{"compound": "YTaO4", "space_group": "#115", "measured": "YTaO4 (P2/c): volume 12.21 Å³/atom (diffraction)", "method": "DFT-PBEsol", "volume [Å³/atom]": 11.2}
{"compound": "Ca2AgPb", "space_group": "Amm2", "method": "DFT-r2SCAN", "remark": "doubtful: it includes the strain energy of another functional's geometry", "formation energy [eV/atom]": -0.47}